Simulation summary

We ran r2SCAN+rVV10 on the (10-13) facet of Sb<sub>2</sub>Se<sub>2</sub>S in P6<sub>3</sub>mc, No. 186 and found that its surface energy is 0.37 J/m2.

When Co<sub>4</sub>Ni<sub>4</sub>Pd intermetallic in I4/mmm, No. 139 is calculated with r²SCAN, the calculated band gap is 0.00 eV.

We ran ensemble Monte Carlo (on r2SCAN's valleys corrected by HSE06, with an input set by hand) on MgZn4O5 in I-4 (bands: hse06, direction: fastest, kelvin: 600, field: 100, length: 50, alpha: 0.27) (remark: with an input chosen by hand) and found that its drift velocity of electrons at 100 kV/cm and 600 K is 0.80 10⁷ cm/s, its mean energy of electrons at 100 kV/cm and 600 K is 0.094 eV, its mean velocity of electrons over their first 50 nm at 100 kV/cm and 600 K is 0.75 10⁷ cm/s and its electron mobility along the field by Monte Carlo at 600 K is 95 cm²/(V s).

When Ba2WO5 in Cmc21 is calculated with r²SCAN (remark: without LO-TO splitting), the top optical phonon is 923 cm-1.

We ran r²SCAN on Pd<sub>5</sub>CdAs (palladium cadmium arsenide) in P4/mmm, No. 123 and found that its energy of formation is -0.42 eV/atom.

When RuBeSi in Fdd2 is calculated with r²SCAN, the energy of formation is -0.64 eV/atom.

When ordered In<sub>0.25</sub>Ga<sub>0.75</sub>Se in P3m1, No. 156 (carriers: holes) is calculated with a model fitted to full electron-phonon transport (PBEsol, on bands fitted to HSE06's, with spin-orbit coupling), the best power factor with holes, as a mean over directions, by a model fitted to full matrix elements is 7.6 μW/(cm K²).

When ordered Sn<sub>0.5</sub>Ge<sub>0.5</sub>Te in R3m, No. 160 is calculated with r²SCAN, the density is 6.08 g/cm³, the energy above competing phases is 32 meV/atom and the cohesive energy is 3.04 eV/atom.

We ran r²SCAN on AlGe<sub>2</sub> (aluminum germanide) in Pmma, No. 51 and found that its shear modulus is 43 GPa and its Young's modulus is 107 GPa.

We ran r²SCAN on Hf<sub>3</sub>TaC<sub>4</sub> (hafnium tantalum carbide) in Pm-3m, No. 221 and found that its root-mean-square Fermi velocity is 8.62 10⁵ m/s, its plasma frequency along a is 5.33 eV, its plasma frequency along b is 5.33 eV and its plasma frequency along c is 5.33 eV.

We ran r2SCAN+DMFT at 600 K with a fixed double counting, paramagnetic, with an assumed rate for phonons on La<sub>2</sub>Fe<sub>2</sub>Si<sub>2</sub>N in C2/m, No. 12 (remark: with mostly assumed scattering) and found that its resistivity at 600 K by DMFT is 145 μΩ cm and its paramagnet's Seebeck coefficient at 600 K by DMFT is -14 μV/K.

We ran r²SCAN on Ru<sub>3</sub>RhSi<sub>4</sub> (ruthenium rhodium silicide) in Im-3m, No. 229 and found that its volume is 12.5 Å³/atom.

When Ba<sub>4</sub>AgHgGeAs in P4/mmm, No. 123 is calculated with HSE, the calculated band gap is 0.00 eV.

We ran r²SCAN on ScS (scandium sulfide) in P-6m2, No. 187 and found that its bulk modulus is 105 GPa.

When the (100) facet of ordered Hf<sub>0.5</sub>Zr<sub>0.5</sub>CoSb in P-4m2, No. 115 (NM calculation) is calculated with r²SCAN (remark: may be polar), the surface energy is 1.90 J/m2.

We ran r2SCAN, of the electrons alone, at long wavelengths on La2Sc2TeSe5 in Amm2 and found that its birefringence is 0.098 and its refractive index is 3.041.

We ran r²SCAN on LuB<sub>3</sub>O<sub>6</sub> in Cc, No. 9 and found that its density is 4.68 g/cm³, its energy above competing phases is 71 meV/atom and its cohesive energy is 6.84 eV/atom.

When GeAs in Pnnm is calculated with HSE, the calculated band gap is 1.28 eV. In experiments on GeAs (monoclinic layered, C2/m), the band gap is 0.8 eV (single crystal, 77 K, scanning tunnelling spectroscopy).

We ran Boltzmann equation in r2SCAN+rVV10 on BaSrAuAs in F-43m (temperature: 300) and found that its mean lattice thermal conductivity in r2SCAN with dispersion forces at 300 K is 0.97 W/(m K), its lattice thermal conductivity in its worst direction at 300 K by the Boltzmann equation in r2SCAN is 0.97 W/(m K), its ratio of the best direction's lattice thermal conductivity to the worst's at 300 K by the Boltzmann equation in r2SCAN is 1.00, its mean width of the phonons, as a share of their frequency, at 300 K by the Boltzmann equation in r2SCAN is 3.97 % and its share of the lattice thermal conductivity that is tunnelling between modes at 300 K by the Boltzmann equation in r2SCAN is 12.07 %.

We ran r²SCAN on SrB<sub>2</sub>O<sub>4</sub> in C2, No. 5 and found that its density is 3.35 g/cm³, its energy above competing phases is 14 meV/atom and its cohesive energy is 6.56 eV/atom.

When LiCu<sub>2</sub>Sn intermetallic in Fm-3m, No. 225 is calculated with r²SCAN, the density is 7.21 g/cm³, the energy above competing phases is 57 meV/atom, the cohesive energy is 3.30 eV/atom and the states at Fermi level is 0.22 per eV per atom.

When Mg2SiO4 in I-42d is calculated with r²SCAN, the bulk modulus is 59 GPa. When Mg2SiO4 (olivine, Pnma) is measured, the bulk modulus is 127 GPa (300 K).

When BaBi<sub>2</sub>OF<sub>10</sub> in P-1, No. 2 is calculated with r2SCAN+rVV10, the net moment is 0.00 μB/atom.

When Li2MnF4 in Pmmn is calculated with r2SCAN+U, an upper bound, the depth of the polar well is 0.0 meV per atom and the barrier to reversing the polarisation is 0.0 meV per atom.